Within HSE, trigonal OsMoKO$_6$ [P312] (lattice parameters set to KCrOsO$_6$ values) is found to have a strong-absorption edge at α = 10 × 10⁴ cm⁻¹ of 2.754 eV, a reflectance at 589 nm of 18.37 %, a refractive index at a wavelength of 589 nm of 2.500, an extinction coefficient k at 589 nm of 0.000, a refractive index at a wavelength of 193 nm of 1.425 and an extinction coefficient k at 193 nm of 1.016.
MnB [Cmcm] (+1.6% biaxial strain in the (010) plane) was studied in r²SCAN, where its N(E) within ~0.2 eV of E$_F$ equals 0.295 states/eV per atom, its mean Fermi velocity ⟨v$_F$⟩ equals 3.281 10⁵ m/s, its spin polarisation near the Fermi level equals -5.07 % and its largest local spin magnetic moment μ$_{spin}$ equals 2.209 μ_B.
orthorhombic AgNCO [Cmcm] was studied in PBEsol+D3, where its theoretical energy gap equals 1.87 eV. As measured, it has an optical gap of 4.0 eV (optical).
Within DD-r2SCANH, orthorhombic BiYBa$_4$O$_8$ [Cmmm] (lattice parameters set to Ba$_4$YSbO$_8$ values) is found to have a theoretical energy gap of 4.50 eV.
rhombohedral ZnAsP [R3m] (lattice parameters set to HgAsP values) was studied in LDA, where its theoretical energy gap equals 0.00 eV.
trigonal NbTaZr [P3m1] (ε$_{biax}$ = -2.4% in the (0001) plane) was studied in GGA-PBEsol, where its reflectance at 589 nm equals 59.61 %, its refractive index at a wavelength of 589 nm equals 2.306, its extinction coefficient k at 589 nm equals 3.451, its refractive index at a wavelength of 193 nm equals 0.961 and its extinction coefficient k at 193 nm equals 2.852.
MnGeO3 [C2/c] (spins alternating (001) planes) was studied in B1WC, where its theoretical energy gap equals 2.08 eV.
Within r²SCAN, rhombohedral ordered Si$_{0.4}$Ge$_{0.6}$ [R3m] (P = 6 GPa) is found to have a volume of 20.3 Å³/atom.